Computed values

| Crystal | Space group | System | Method | Remark | Result | experimental value |
|---|---|---|---|---|---|---|
| Ta2SrSi2C | P4/mmm, No. 123 | - | DFT-PBEsol | without LO-TO splitting | maximum zone-center phonon frequency (no LO-TO splitting) 670 cm-1 | - |
| Ca6ZrSe8 | Fm-3m | +2.4% biaxial strain in the (111) plane | DFT-r2SCAN | - | wavenumber of the lowest-lying optical phonon at the Brillouin zone centre (negative if imaginary) 76.30 cm-1; average high-frequency dielectric constant 5.269; static refractive index n(0) averaged over directions 2.295 | - |
| ordered Cd0.4Hg0.4Zn0.2Se | Cm, No. 8 | - | DFT-r2SCAN | - | average distance from the Se site to its 4 nearest neighbors 2.625 Å | - |
| HfMo4Se10 | P-3m1 | on the lattice of HfSn4Se10 | TASK | - | density of states within about 0.4 eV of the Fermi energy 0.463 states/eV per atom; spin polarisation near the Fermi level 94.00 %; maximum atom-resolved spin moment 2.292 Bohr magnetons | - |
| Ta2ZrC | Cmmm, No. 65 | (001) in-plane biaxial strain of +2% | HISS | without LO-TO splitting | maximum zone-center phonon frequency (no LO-TO splitting) 768 cm-1 | - |
| AgNi7 | P4/mmm | - | DFT-PBEsol | - | ΔH_f 0.10 eV atom⁻¹ | - |
| CaMgO2 | Pmmn, No. 59 | - | DFT-r2SCAN | - | B_0 136 GPa | - |
| GaTi4Si | I422, No. 97 | - | MACE-MPA-0 (machine-learned potential) | - | wavenumber of the lowest-lying optical phonon at the Brillouin zone centre (negative if imaginary) 80.96 cm-1 | - |
| AlY | Pm-3m, No. 221 | - | DFT-r2SCAN | - | density of states within about 0.4 eV of the Fermi energy 0.390 states/eV per atom | - |
| SnPd3 | I4/mmm, No. 139 | - | DFT-HSE06 | - | computed energy gap 0.00 eV | - |
| Lu3MgO | Pm-3m, No. 221 | - | DFT-r2SCAN | - | density of states within about 0.4 eV of the Fermi energy 0.550 states/eV per atom; VRH shear modulus G 54.87 GPa; VRH Young's modulus 134.1 GPa; C11 158.1 GPa; C12 44.56 GPa; C13 38.86 GPa | - |
| SnCdO3 | Cmcm, No. 63 | - | HISS | - | conduction-band effective mass 0.24 m0 | - |
| HfMo2O8 | P-3m1 | -1.2% biaxial strain in the (0001) plane | HSE06+D3 | doubtful: two programs disagree under rVV10 | cell length c 6.256 Å; lattice strain perpendicular to the (0001) planes 2.382 % | - |
| ordered In0.5Al0.5BN2 | I-42m, No. 121 | - | DFT-r2SCAN | without LO-TO splitting | maximum zone-center phonon frequency (no LO-TO splitting) 903 cm-1 | - |
| CuSr2O3 | Immm, No. 71 | uniaxial strain ∥ [001]: +2% | r2SCAN+rVV10 | - | atomic volume 14.4 A^3/atom | unstrained CuSr2O3 (Immm): volume = 14.54 Å³/atom (diffraction) |
| PtPb3S7Te | R3m, No. 160 | - | rev-vdW-DF2 | - | B_0 27 GPa | - |
| TaNbCN | Pmma | - | DFT-PBEsol | - | intrinsic resistivity at 300 K 21.7 uOhm cm | - |
| Al2Zn2Se3Te2 | P-3m1, No. 164 | - | r2SCAN+D3(BJ) | - | conduction-band effective mass 0.31 m0 | - |
| Zr6WPt | I4/mmm | at 4.5 GPa | PET-OMAD-S (machine-learned potential) | - | atomic volume 19.3 A^3/atom | - |
| PdSe2Br2Cl4 | P-1, No. 2 | at p = 4 GPa | rVV10 | without LO-TO splitting | maximum zone-center phonon frequency (no LO-TO splitting) 361 cm-1 | - |
| BeCd2ZnS4 | R3m | -1.2% uniaxial strain along [11-20] | MGGAC | - | computed energy gap 2.48 eV | - |
| MgSe | P4_2/mnm, No. 136 | - | optB88-vdW | - | wavenumber of the lowest-lying optical phonon at the Brillouin zone centre (negative if imaginary) 33.90 cm-1 | - |
| Al5N2AsSb2 | Cm, No. 8 | - | DFT-HSE06 | - | computed energy gap 0.00 eV | - |
| Mg3NP | Pm-3m, No. 221 | - | vdW-DF-cx | - | computed lowest direct bandgap 1.820 eV | - |